DFT results

compound & symmetry & case & experiment & theory & remark & result \\
\hline
a-Si$_3$N$_4$ slab terminated by NH$_2$ (4.3 nm⁻²) and NH (4.3 nm⁻²) & - & MoO2Cl2 adsorbed on a full inhibitor layer of 1,2-ethanedithiol (bound by ethanedithiol + NH2* → C2H5S2* + NH3; 3.4 per nm²), less one molecule per cell,, slab cell with a surface area of 1.16 nm² & - & transition-state theory on optB88-vdW//r²SCAN+rVV10 & not checked against measurements; one patch of a glass that a learned potential made; the reference layer relaxed to a lower form; the slab has a lower form; with estimated vibrations & E$_a$(molecular desorption, 400 °C) in the Arrhenius rate law 0.87 eV; log10 k$_{des}$ (k$_{des}$ in s⁻¹) for desorption of the intact molecule at 250 °C 10.4; log10 k$_{des}$ (k$_{des}$ in s⁻¹) for desorption of the intact molecule at 400 °C 12.3 \\
amorphous form of InGaZnO$_4$ & - & O atom (neighbours Ga at 1.85 Å (which has 4 O), Zn at 1.96 Å (4 O), Zn at 2.03 Å (4 O), In at 2.35 Å (6 O)), sample 3, generated by quenching, no defect introduced, smeared by 1 eV, energy axis anchored to the peak position measured for ZnO & - & r²SCAN with half a core hole & such values missed their lab check; a learned potential made the glass & O K-edge absorption onset at a cross section of 0.25 Mb 532.29 eV; O K-edge XAS intensity-weighted average energy (IWAE, 528–548 eV) 538.73 eV; oxygen K-edge absorption peak energy (1st of 3 peaks) 534.5 eV; energy of the 2nd of 3 peaks in the O K-edge XANES 537.3 eV; photon energy at the 3rd of 3 O K-edge absorption maxima 546.0 eV \\
N2 adsorbed on Si-terminated C54-TiSi2(111) & - & - & - & r²SCAN+rVV10//rev-vdW-DF2 & the same calculation in rev-vdW-DF2 missed its lab check & adsorption energy ΔE$_{ads}$ (exothermic negative) -0.34 eV; ΔE$_{form}$ (ref. NH$_3$(g) and H$_2$(g)) 1.65 eV \\
iridium & Fm$\bar{3}$m & Ga at a substitutional site (GaIr) & - & PBEsol + defect scattering theory & - & Δρ$_0$/c in the dilute limit 3.91 μΩ cm per at.% \\
Si$_2$Cl$_6$ on fluorinated m-HfO$_2$(001) (7.6 bridging F/nm²) & - & adsorbed as the whole molecule, 0.95 per square nanometre & - & RPBE-D3//r²SCAN+rVV10 & not checked against measurements; partly dissociated, with a bond stretched by over 18%; one of several forms of this termination; the surface is metastable, as it has a lower form & adsorbate binding energy E$_b$ (more negative = stronger binding) -1.31 eV \\
aqueous conversion of [Hg(H2O)6]²⁺ (octahedral, singlet) to [Hg(H2O)5]²⁺ (trigonal bipyramidal, singlet) & - & equation balanced using liquid H2O & - & ωB97M-V/SMD//B3LYP-D4 with no outer waters & not checked against measurements & standard Gibbs energy difference (products − reactants) at 25 °C 6.7 kJ/mol \\
RhCl(CO)$_2$_ads + Al_ads → Rh(CO)$_2$_ads + AlCl_ads on (Al,Rh)-terminated RhAl(110) & - & - & - & r²SCAN+rVV10//rev-vdW-DF2 & the same calculation in rev-vdW-DF2 missed its lab check; close to its periodic image, so may depend on the cell's size & barrier height from the separately adsorbed reactants 0.44 eV \\
a-InGaZnO (In:Ga:Zn = 1:3:2) & - & O atom (neighbours Ga at 1.82 Å (which has 4 O), Zn at 1.94 Å (4 O), Ga at 1.97 Å (4 O); 2.6 Å from the defect) at interstitial H (charge -1; as H on metal; nearest metals Ga at 1.6 Å, Zn at 1.8 Å, Ga at 3.0 Å, Ga at 3.3 Å and Zn at 3.4 Å) & - & LAK on r²SCAN geometries & such values missed their lab check; a learned potential made the glass; usually not the lowest form at this charge & ¹⁷O quadrupolar coupling constant C_Q 6.11 MHz; electric-field-gradient (EFG) asymmetry η 0.39 \\
an O vacancy in a stack of monoclinic ZrO2(010) between TiN(001) electrodes & - & 4.3 Å from the electrode's outer plane at interface 2, in the monoclinic ZrO2, at a site bonded to 3 Zr, 9.2×10¹³ per cm² & - & HSE06 & one site in one model; includes a wider rearrangement of the stack; not checked against measurements & formation energy with E$_F$ at the electrode Fermi level, relative to O$_2$ molecules 5.74 eV; scavenging energy to move this site's O into the electrode (negative if favourable) (on an inner site of the electrode's N in its middle plane, which is pushed towards the interface or into it) 7.34 eV; O scavenging energy, site to pre-existing electrode N vacancy (negative if favorable) 1.76 eV; segregation energy of this site's O to the nearer interface (negative = segregation favored) 0.42 eV \\
CuAu I & - & - & a = 2.8, c = 3.67 Å (X-ray diffraction) & PBEsol & the lattice has imaginary phonons at 295 K in one or more functionals & lattice constant a 2.8138 Å; c-axis lattice parameter 3.5899 Å \\
Cl-covered Si(001)-2×1 & - & reaction H2(g) + Cl* → H* + HCl(g) (exchange with a surface group; the two bonds swap partners) at a surface Si atom, 2.36 nm² cell & - & rev-vdW-DF2//r²SCAN+rVV10 & not checked against measurements & pre-reaction adsorption energy, negative when bound -0.04 eV; ΔE$_{rxn}$ from the separated reactants to the separated products 0.77 eV; pre-desorption reaction energy, from separated reactants to adsorbed products 0.64 eV; energy cost of desorbing the gaseous product from the surface 0.13 eV \\
a-InGaZnO (In:Ga:Zn = 1:1:2) & - & Zn atom (bonded to 4 O at 1.90 to 2.07 Å), non-defective cell, melt-quench realization 6 & - & LAK on r²SCAN geometries & such values missed their lab check; a learned potential made the glass & ⁶⁷Zn NQCC (C_Q) 19.9 MHz \\
clean (111) facet of Cu & - & tricarbonyl(trimethylenemethane)ruthenium adsorbed on a full inhibitor layer of butylphosphonic acid (bound by BuPO3H2 → PC4H10O3* + ½ H2; 5.4 per nm²), slab cell with a surface area of 1.48 nm² & - & optB88-vdW//r²SCAN+rVV10 & not checked against measurements & molecular adsorption energy (negative if bound) -0.49 eV \\
the aqueous oxidation of the Ge-Si bond of Ge(SiH3)2F-SiH3 (a cluster model of SiGe) by HO2⁻ & - & 3 further explicit waters, etchant at 1 mol/L, multistep oxidation & - & PBE0-D3(BJ)/SMD//B3LYP-D4 & this method missed its lab check; no saddle was found, so a constrained structure stands in for it & ΔG of TS1 for Si-O bond formation at 25 °C with respect to the separate reactants 26.9 kJ/mol \\
gaseous Fe(C2H4)(CO)3 & - & name: tricarbonyl(ethylene)iron & - & ωB97X-D3(BJ) & a ground state's spin is unsure & Hirshfeld charge on Fe 0.01 e; ethylene ligand charge (Hirshfeld) 0.07 e; lowest carbonyl ligand Hirshfeld charge q(CO) -0.05 e; highest q$_{Hirshfeld}$ among the carbonyl ligands -0.02 e; Hirshfeld spin density on Fe 1.83; Hirshfeld spin population on the ethylene ligand 0.12 \\
cluster of 5 Sn atoms on the bare (0001) surface of α-Al$_2$O$_3$ & - & lowest-energy 2D structure, lying flat & - & r²SCAN+rVV10 & the flat form isn't level & minimum Sn–Sn distance within the cluster 2.78 Å; nearest-neighbor distance to a surface O atom 2.18 Å; net Bader charge of the cluster 0.52 e; net Hirshfeld spin moment of the cluster 0.0 μ_B; cluster/support interaction energy with the isolated cluster kept at its adsorbed geometry (positive for attraction) 4.56 eV \\
pseudomorphic Hf on bare TaC(100) & - & - & - & r²SCAN+rVV10 & - & ε$_{xx}$ = ε$_{yy}$ relative to fcc (100) at equal atomic volume (positive = tension) 0.0 % \\
BN & F-43m & Ni on B's site, neutral, 3 unpaired electrons, 1e20 defects/cm³ & - & PBEsol (partly with r²SCAN force constants) + T-matrix and Boltzmann transport & the same calculation in r2SCAN missed its lab check; leaves out scattering by the defect's spin or reorientation; from a small supercell, whose images affect the defect strongly & lattice thermal conductivity at 300 K with defect scattering from the mass difference only 385 W m-1 K-1; LTC at 300 K with the defect modelled solely by changes in interatomic force constants 524 W m-1 K-1 \\
amorphous In2O3 & - & O atom (bonded to 4 In; 2.36 Å from the defect) at interstitial H (charge -1; as H on metal; nearest metals In at 1.8 Å, In at 2.0 Å, In at 2.2 Å, In at 3.0 Å and In at 3.4 Å) & - & HSE06 on r²SCAN geometries & such values missed their lab check; a learned potential made the glass; usually not the lowest form at this charge; includes a lasting rearrangement of the glass & ¹⁷O quadrupolar coupling constant C_Q -2.82 MHz \\
polar orthorhombic (Pca21) HfO2 with Ca on 3.12% of the cation sites, compensating vacancies on 1.56% of the O sites and uncompensated vacancies on 1.56% of the O sites & - & stress-free, one quasi-random Hf31CaO62 cell, uniform polarization reversal with the polar and spacer layers swapping roles & - & r²SCAN+rVV10 & - & average anion displacement relative to the cations 0.549 Å; mean effective charge of an anion over its switching displacement -1.99 e \\
O vacancy near the amorphous SiO$_2$/amorphous InGaZnO$_4$ interface & - & distance to interface 2 = 4.3 Å, in a-SiO$_2$, Si coordination number 2, E$_F$ − E$_{VBM}$(a-InGaZnO$_4$) = 0, μ from the O$_2$ molecule & - & HSE06 & one site in one model; not converged with the cell's size; not checked against measurements & formation energy of the defect with charge q = +1 4.11 eV \\
monoclinic P21/c HfO$_2$ with 6.25% cation-site Al doping and 1.56% of O sites vacant for charge compensation & - & Hf$_{30}$Al$_2$O$_{63}$ SQS supercell, one configuration, matched to the polar phase's (001) plane at +1% biaxial strain, own lowest-energy orientation & - & HSE06 on r²SCAN+rVV10 geometries & not checked against measurements & calculated VBM–CBM gap (counting any defect levels) 5.65 eV \\
wurtzite GaN & P63mc & vacancy of Ga next to a vacancy of N, net spin 1 μB at charge -1 and 0 μB at charge -2 & - & DD-r²SCAN + one-dimensional multiphonon theory with HSE06 coupling & from an extrapolated curve; other routes probably dominate; such values missed their lab check badly, and real capture can be far faster & σ$_p$(T = 300 K) for direct multiphonon capture of a hole at a defect of charge -2 8.8e-22 cm² \\
4H-silicon carbide & - & Co interstitial defect (Co$_{\mathrm{i}}$), 4H polytype, charge +1, spin 1, about C3v symmetry, nucleus: Si with 4 C at 1.81 to 1.98 Å and 1 Co at 2.12 Å, 2.12 Å from the atom with the most spin, mean of 3 alike & - & PBEsol on HSE06 geometries & the isotropic part lacks core polarization & Si-29 contact hyperfine constant 4.79 MHz; ²⁹Si dipolar hyperfine coupling T (A∥ = a$_{iso}$ + 2T) 1.01 MHz \\